DFT results

Compound	Symmetry	Case	Theory	Remark	net spin moment [μ_B/atom]	measured
pseudobrookite ferric titanate	-	-	GGA-PBE	not the ground state	1.2	-
Pt3Au2Cu	-	(100)-oriented slab, thickness t ≈ 9 Å (ordered-cell indices), Ni substitution at the outermost Au sites	GGA-PBE	-	0.2	-
FePd (iron palladium)	No. 194	(10-10) face, film thickness 7.0 Å	r2SCAN+rVV10	-	1.7	-
bcc iron	-	(110) face, film thickness 6.0 Å	GGA-PBE	-	2.6	-
NaFeF3 (sodium iron trifluoride)	No. 63	-	r2SCAN+rVV10	-	0.8	-
NiAs-type chromium monotelluride	-	-	GGA-PBEsol	-	1.7	saturation moment per atom = 1.25 μB (0 K)
NiPt	P-6m2	(11-20) surface, 9.4 Å film	AM05	-	0.5	-
CoAg	P4/nmm	(110) surface, 5.8 Å film	GGA-PBE	-	0.9	-
CdCl2-type NiCl2	R-3m	sheet, 2 layers	PBE+D2	-	0.7	-
CoCu	No. 194	(10-10) face, film thickness 8.5 Å	GGA-PBEsol	-	0.8	-
rock-salt nickel oxide	-	-	RPBE	not the ground state	0.9	-
RuFe2Ni3	P4/mmm	(110) surface, 5.3 Å film	GGA-PBEsol	-	1.2	-
Co4NiCu	Cm	-	GGA-PBE	-	1.2	-
NiFe	No. 123	-	DFT-LDA	-	1.5	NiFe (alloy, Fm-3m): saturation moment per atom = 1.64 μB (magnetic induction)
NaCl-type gadolinium nitride	-	-	GGA-PBE	-	3.5	saturation moment per atom = 3.3 μB (0 K)
CoPt	-	(11-20)-oriented slab, ~8 Å thick ({110} of the parent cubic lattice), outermost Co replaced by Fe	r²SCAN	-	1.4	-
MoIrO4	No. 14	-	TPSS	-	0.2	-
NiPdPt2Co4O8	C2/m	-	GGA-PBEsol	doubtful	0.0	-
ZnNi3O4	No. 221	-	r²SCAN	not the ground state	0.8	-
TbN	Fm-3m	-	WC	-	3.0	saturation moment per atom = 3.15 μB (0 K)
Fe2PtPd	No. 47	-	DFT-LDA	-	1.6	-
NiIBr	No. 160	atomically thin sheet, number of layers: 4	rev-vdW-DF2	-	0.7	-
Fe3Co2Ni	No. 65	-	r2SCAN+rVV10	-	2.2	-
Cu2SeO5	No. 12	-	DFT-LDA	-	0.0	-
PtNi4	No. 12	-	GGA-PBE	-	0.6	-
Li2VO3	No. 9	(010) face, film thickness 12.7 Å	r2SCANh	-	0.2	-
NiAs-type chromium antimonide	No. 194	-	DFT-LDA	doubtful	1.1	-
VNbO4	No. 119	(100) face, film thickness 7.8 Å	r²SCAN	-	0.3	-
Ru2FeSi	No. 225	-	GGA-PBE	-	1.0	-
Fe2O3	R-3c	(0001) surface, 6.6 Å film	GGA-PBEsol	-	0.9	-
Heusler MnNi2Sb	-	(110) face, film thickness 6.3 Å	GGA-PBE	-	1.1	-
HfVO4	No. 65	(010) face, film thickness 6.6 Å	r²SCAN	-	0.2	-